{"formula": "B20 FeSi", "xc": "MACE-MPA-0 (machine-learned potential)", "bulk modulus [GPa]": 186, "experiment": "bulk modulus = 176 GPa (B20, single crystal, single-crystal X-ray diffraction)"}
{"formula": "ThCo2", "sg": "P6/mmm", "xc": "PET-OMat-S (machine-learned potential)", "bulk modulus [GPa]": 102}
{"formula": "AsIn₃P₂", "sg": "P3m1", "case": "+1.5% biaxial strain parallel to (0001), zero out-of-plane strain", "xc": "GW (G0W0@PBE)", "calculated smallest direct gap [eV]": 0.704}
{"formula": "HfZr3O8", "sg": "Amm2", "case": "+1% uniaxial strain along [100]", "xc": "GGA-PBEsol", "mean electron effective mass [m_e]": 0.79}